DFT results

Within WC, NbWAl6 (Cmmm) is found to have a DOS near E_F (about ±0.2 eV) of 0.386 states/eV per atom.
Within PBEsol, an ultrathin sheet of NiH₂O₂ is found to have an ionization potential (IP) of 2.2 eV.
TaReS2Se2 (P-6m2) was studied in LDA (remark: doubtful: the smearing may have much effect on the result), where its maximum spin magnetic moment on a single atom equals 0.000 Bohr magnetons.
trigonal ordered CdS₀.₅Se₀.₅ (#156) (+0.5% isotropic strain within the (0001) plane) was studied in PET-OMat-S+D3(BJ) (machine-learned potential), where its cell volume per atom equals 27 Å^3/atom.
orthorhombic CoNi₂Si₆ (#71) (biaxially strained by -2.4% in the (001) plane, cell otherwise fixed) was studied in PBE, where its DOS near E_F (about ±0.2 eV) equals 0.124 states/eV per atom.
orthorhombic Cs₂MnS₂ (#72) ([001] axis strained uniaxially by +0.75%) was studied in PET-OMat-S+D3(BJ) (machine-learned potential), where its strain-induced change in total energy equals 0.230 meV per atom and its longitudinal stress in uniaxial tension (+) or compression (−) equals 0.303 GPa.
orthorhombic Pb₃PSb (#25) was studied in PET-OMAD-S (machine-learned potential) (remark: without LO-TO splitting), where its highest phonon wavenumber at q = 0 (without LO–TO splitting) equals 197 1/cm.
monoclinic ZrPtS₄ (#10) (-0.8% isotropic strain within the (100) plane) was studied in HSE06, where its theoretical smallest direct gap equals 1.667 eV.
Within PBEsol+D3(BJ), orthorhombic SnO (#31) ([001] axis strained uniaxially by -1%) (remark: doubtful: it relaxed to a cell whose proportions differ from the given one's by over 8%; without LO-TO splitting) is found to have a highest phonon wavenumber at q = 0 (without LO–TO splitting) of 459 1/cm.
In the lab, InP (P63mc) shows a band gap of 1.42 eV (nanostructure, 300 K, photoluminescence). Within HSE06@PBE, wurtzite InP (-1% isotropic strain within the (112̄0) plane) is found to have a theoretical smallest direct gap of 1.477 eV.
Within WC, rhombohedral WMoN (#160) (P = 1.5 GPa) is found to have a DOS near E_F (about ±0.2 eV) of 0.545 states/eV per atom and a Fermi-surface average of v_F of 4.063 10⁵ m/s.
Within GLLB-SC, monoclinic Pb₅Ge₃O₈ (#8) (P = 1 GPa) (remark: doubtful) is found to have a harmonic average of the effective mass of holes over crystal directions of 2.379 m_0.